DFT results

* YSc2InN4 in I-4m2, -1.6% biaxial strain in the (001) plane: HSE calculated band gap 1.73 eV
* Pd7Hg in Fm-3m: mBEEF calculated band gap 0.00 eV
* Ge2S3Te in Pm: HSEsol calculated band gap 0.00 eV
* InGa4P2As3 in R3m, +2.4% biaxial strain in the (0001) plane, other dimensions held: HSE calculated band gap 1.03 eV
* Hg5SeTe4 in R3m: r²SCAN calculated band gap 0.00 eV
* Ge2P2Te5 in P-3m1, on the lattice of Ge2As2Te5: GGA-PBEsol calculated band gap 0.19 eV
* Ta2V2WRu in P4mm: r2SCAN+SOC calculated band gap 0.00 eV
* TiPtSi in P6_3mc, on the lattice of TiCoSi: HSEsol calculated band gap 0.00 eV
* BaGaAlSe4 in P4/nbm: optB88-vdW calculated band gap 1.74 eV
* Ba2GaO3Cl in P4/nmm, on the lattice of Ba2ScO3Cl: HSE calculated band gap 3.06 eV
* CdHgZn2Se4 in P-42m: HSE calculated band gap 1.28 eV
* vacancy-ordered double perovskite Rb2SnCl6 in Fm-3m: LDA calculated band gap 2.15 eV; vs experiment: optical gap 4.42 eV (powder, diffuse reflectance)